Q: What does r²SCAN give for Ti2Mn2H [Imma]?
A: The V/N is 12 Å^3/atom.

Task: estimate the r²SCAN result for Fe5Mn3Ti2Sc2 [P-6m2].
Answer: V/N 14 Å^3/atom

Task: estimate the r²SCAN result for BaLuRu4Ge4 [P4/mmm].
Answer: V/N 19 Å^3/atom

Task: estimate the PBE result for Mn4Na3O8 [C2/m].
Answer: V/N 11 Å^3/atom

Task: estimate the PBE result for Sc4Os7Ge6 [Im-3m].
Answer: V/N 16 Å^3/atom

Q: What does HSE06 give for AuLaO3 [C2/m]?
A: The V/N is 15 Å^3/atom.
As measured, AuLaO3 (Pbcm) has a volume of 15.02 Å³/atom (diffraction).

Q: What does r2SCAN+rVV10 give for TiTeI [R3m]?
A: The V/N is 30 Å^3/atom.

Task: estimate the r²SCAN result for Be2BPN4 [I-4].
Answer: V/N 7 Å^3/atom

Q: What does r2SCAN+U give for β-GaO2H [Pmn21]?
A: The V/N is 8 Å^3/atom.
In the lab, GaO2H (Pnma) shows a volume of 8.22 Å³/atom (293 K, diffraction).

Q: What does r²SCAN give for AlIrZr [P-62m]?
A: The V/N is 17 Å^3/atom.

Task: estimate the r²SCAN result for CsPbO4C [P-6].
Answer: V/N 17 Å^3/atom

Q: What does r²SCAN give for NH4FeS2 [C2/c]?
A: The V/N is 13 Å^3/atom.